Simulation summary

[GGA-PBEsol] Ba1 Cu2 Ge1 S4 in P3₁21, no. 152, under biaxial strain of +0.8% in the (0001) plane: lowest optical phonon at the zone centre (negative if imaginary) = 46.87 cm⁻¹
[GGA-PBEsol] Al1 Ru2 Sc2 in Immm, no. 71: density of states within about 0.2 eV of the Fermi level = 0.690 states/eV per atom
[HSE] Al1 In3 N4 in R3m, no. 160: theoretical band gap = 1.13 eV
[r²SCAN] Ni1 V4 in Fmmm, no. 69: lattice constant a = 4.195 Å, lattice constant b = 4.188 Å, lattice constant c = 14.42 Å, density = 6.881 g/cm³, mean distance to the nearest neighbour = 2.538 Å, mean distance from Ni to its 14 nearest neighbours = 2.705 Å
[r²SCAN] LaPtC2 in Amm2: density of states within about 0.2 eV of the Fermi level = 0.358 states/eV per atom, mean Fermi velocity = 3.661 10⁵ m/s, Drude plasma energy (mean over directions) = 3.050 eV, resistivity times mean free path, ρλ (mean over directions) = 21.55 10⁻¹⁶ Ω m²
[r²SCAN] Ba4 Po1 Te3 in Pm-3m, no. 221: static permittivity = 12.0
[r²SCAN] As2 B2 Ba1 O7 in R32, no. 155, using the BaSb₂B₂O₇ cell parameters (remark: doubtful; without LO-TO splitting): top optical phonon = 1206 cm-1
[LDA] Ag1 Al5 Mo1 Nb1 in Pmm2, no. 25 (remark: doubtful: it includes the strain energy of another functional's geometry): energy of formation = -0.28 eV/atom
[GGA-PBEsol] Ca6 O8 Sn1 in Fm-3m, no. 225, pressure: 1.5 GPa (remark: without LO-TO splitting): top optical phonon = 526 cm-1
[rVV10] Ga1 Mg4 Sn1 in P4/mmm, no. 123: lowest optical phonon at the zone centre (negative if imaginary) = 80.54 cm⁻¹
[r²SCAN] Cs2TiBr5I in I4mm, +1% biaxial strain in the (110) plane: theoretical band gap = 1.39 eV
[r²SCAN+SOC] Al1 Ca1 Hf1 Pt2 in I-4m2, no. 119: density of states within about 0.2 eV of the Fermi level = 0.606 states/eV per atom
[r²SCAN+D3(BJ)-ATM] Ti2VSi3 in Amm2, at 12 GPa: density of states within about 0.2 eV of the Fermi level = 0.511 states/eV per atom
[HSE] zinc blende magnesium telluride, under biaxial strain of -3% in the (111) plane: theoretical smallest direct gap = 3.239 eV; vs expt.: unstrained MgTe (F-43m): band gap = 3.6 eV
[rev-vdW-DF2] C4 Ge1 Pb5 in I-4m2, no. 119: density of states within about 0.2 eV of the Fermi level = 0.153 states/eV per atom
[r²SCANh] Al3 O6 Y1 in R-3, no. 148: theoretical band gap = 6.71 eV